Calculated properties

AlB2-type YSi2 was studied in GGA-PBE, where its ΔHf equals -0.54 eV/atom.

Na2SO4-V was studied in HSE, where its unit cell dimension a equals 5.887 Å, its lattice constant b equals 9.862 Å and its lattice parameter c equals 12.323 Å. Experiment gives it a = 5.86 Å (oF56, on the paper's own axes).

karrooite (MgTi2O5) in Cmcm was studied in r2SCAN+rVV10, where its cohesive energy per atom equals 6.55 eV/atom.

scheelite-type PbMoO4 was studied in rev-vdW-DF2, where its G (polycrystalline average) equals 26.5 GPa, its aggregate Young's modulus equals 70.8 GPa, its isotropic transverse contraction ratio equals 0.337, its stiffness matrix element C11 equals 110 GPa, its stiffness matrix element C12 equals 67.2 GPa and its stiffness matrix element C13 equals 52.0 GPa. In the lab, PbMoO4 (I41/a) shows a shear modulus of 24 GPa, a Young's modulus of 66 GPa, a Poisson's ratio of 0.342 (298 K, Hill average from single-crystal elastic constants, ultrasonic pulse), a C11 of 107.2 GPa (single crystal), a C12 of 68 GPa (ultrasound velocities) and a C13 of 53 GPa (ultrasound velocities).

Within B3LYP, C14 NbMn2 is found to have a magnetization M of 0.01 μB per atom.

Within HSE06+D3, rhombohedral TiF3 is found to have a Ti spin moment of 0.72 μ_B.

chalcopyrite CuGaSe2 was studied in B3LYP, where its ΔHf equals -0.65 eV/atom. Measurements on it find a formation enthalpy of -0.8203 eV/atom.

K2PdSe10 in Pbam, No. 55 was studied in r2SCAN+D3, where its ΔHf equals -0.45 eV/atom.

stibnite (Sb2S3) was studied in PBE+D3, where its bulk modulus equals 34 GPa. In the lab, it shows a bulk modulus of 27.2 GPa (300 K, synchrotron powder XRD).

Within MS2, Ca4LaO(BO3)3 in Cm is found to have a G (polycrystalline average) of 40.8 GPa, an aggregate Young's modulus of 108 GPa, an isotropic transverse contraction ratio of 0.321, a stiffness matrix element C11 of 156 GPa, a stiffness matrix element C12 of 68.2 GPa and a stiffness matrix element C13 of 81.2 GPa.

alpha-NiS in P6_3/mmc, No. 194 was studied in PBE0, where its unit cell dimension a equals 3.484 Å and its lattice parameter c equals 5.533 Å. In the lab, NiS (P63/mmc) shows a = 3.42, c = 5.3 Å (β, B8).

uvarovite (Ca3Cr2Si3O12) was studied in HSE06+D3, where its computed bandgap equals 5.46 eV.

Within revPBE, berthierite (FeSb2S4) in Pnma, No. 62 (remark: it relaxed far from the starting structure) is found to have a longitudinal elastic wave velocity of 2.09 km s⁻¹, a shear wave velocity of 1.60 km s⁻¹ and a Debye temperature θD of 166 K. Measurements on it find a Debye temperature of 247 K (orthorhombic berthierite, ceramic, calorimetric, heat capacity below 6 K).

Within r2SCAN+rVV10, Ba2YTaO6 in Fm-3m is found to have a cell volume per atom of 15.0 Å3/atom.

Within HSE, pyrochlore La2Zr2O7 is found to have a ΔHf of -3.65 eV/atom. Experimentally, it has a formation enthalpy of -4102 kJ/mol (powder, 298 K, high-temperature oxide melt drop solution calorimetry).

braunite (Mn7SiO12) was studied in r2SCAN0, where its stiffness matrix element C33 equals 350 GPa, its stiffness matrix element C44 equals 87.1 GPa and its stiffness matrix element C66 equals 64.6 GPa.

Within PBE+D3, rhombohedral CrBr3 (remark: D3 may have made this false) is found to have a magnetization M of 0.75 μB per atom. In the lab, it shows a saturation moment per atom of 0.75 μB (extrapolated to 0 K).

Within BEEF-vdW, K in Im-3m, No. 229 is found to have a cell volume per atom of 75.0 Å3/atom. When it is measured, the volume is 72.23 Å³/atom (78 K, diffraction).

hexagonal MgB2 was studied in GGA-PBE, where its unit cell dimension a equals 3.075 Å and its lattice parameter c equals 3.523 Å. As measured, it has a = 3.086, c = 3.524 Å (powder, 298 K, X-ray diffraction).

AuTeI in P2_1/c, No. 14 was studied in B3LYP (remark: it relaxed far from the starting structure), where its unit cell dimension a equals 12.371 Å, its lattice constant b equals 8.062 Å, its lattice parameter c equals 7.472 Å and its lattice angle β equals 91.68 deg. When it is measured, a = 7.313, b = 7.624, c = 7.255 Å (crystal structure determination, on the paper's own axes).

Within vdW-DF2, spessartine (Mn3Al2Si3O12) is found to have a stiffness matrix element C33 of 260 GPa, a stiffness matrix element C44 of 77.2 GPa and a stiffness matrix element C66 of 77.2 GPa. In the lab, it shows a C44 of 95.2 GPa (spessartite, garnet, single crystal, 298 K, 95 mol% spessartite).

CrB-type PrNi was studied in vdW-DF2, where its unit cell dimension a equals 3.941 Å, its lattice constant b equals 10.933 Å and its lattice parameter c equals 4.511 Å. When it is measured, a = 3.831, b = 10.543, c = 4.369 Å (diffraction, on the paper's own axes).

Within HSE06+D3, defect chalcopyrite HgGa2S4 in I-4 is found to have a computed smallest direct gap of 2.79 eV. Measurements on it find a smallest direct gap of 2.84 eV (thiogallate, 300 K, optical).

AlTi4N3 MAX phase was studied in r2SCAN-L, where its ΔHf equals -1.57 eV/atom.